Computed values

With hybrid DFT (HSE06), we obtain for SiSe<sub>2</sub> in I-42d, no. 122 a cell volume per atom of 52.7 Å³ per atom. Experiment gives SiSe2 (Ibam) a volume of 28.25 Å³/atom (diffraction).
Calculations on NaCa<sub>2</sub>Ta<sub>2</sub>NbN<sub>6</sub> in C2/m, no. 12 with DFT (r2SCAN) yield a cell volume per atom of 11.9 Å³ per atom.
With DFT (r2SCAN), we obtain for Li<sub>6</sub>BeO<sub>4</sub> in P4<sub>2</sub>/nmc, no. 137 a cell volume per atom of 7.8 Å³ per atom.
Calculations on WMoIrB<sub>2</sub> in Imm2, no. 44 with r²SCAN+rVV10 yield a cell volume per atom of 11.2 Å³ per atom.